Simulation summary

Compound & Symmetry & Case & Theory & Volume [Å³ per atom] & observed \\
\hline
ZrSnS$_{4}$ & #10 & - & rVV10 & 23 & - \\
Hg2Zn3SSe4 & R3m & +2.4% biaxial strain in the (11-20) plane & Stillinger-Weber (force field) & 25 & - \\
CaO & - & at 8 GPa & AFQMC & 13 & CaO (Fm-3m) at ambient pressure: volume 13.91 Å³/atom (diffraction) \\
NaCaBN$_{2}$ & #119 & - & PET-OMAD-S (machine-learned potential) & 18 & - \\
Cd$_{3}$Zn$_{2}$Se$_{2}$Te$_{3}$ & #44 & - & DFT (LDA) & 28 & - \\
zinc-blende SiGe & - & - & DFT (LDA) & 21 & - \\
WTa & #227 & - & DFT-r2SCAN & 17 & - \\
β-BeO & - & +1.2% biaxial strain in the (001) plane & r2SCAN+rVV10 & 7 & unstrained BeO (P42/mnm): volume 6.97 Å³/atom (diffraction) \\
Zn2PBr & P-4m2 & - & PET-OMAD-S (machine-learned potential) & 23 & - \\
CaZnPH & #166 & - & rev-vdW-DF2 & 17 & - \\
Mg$_{4}$Cl$_{3}$FAt$_{4}$ & #121 & - & PET-MAD-S 1.6+D3(BJ) (machine-learned potential) & 27 & - \\
CaZn$_{2}$P & #8 & - & HISS & 21 & - \\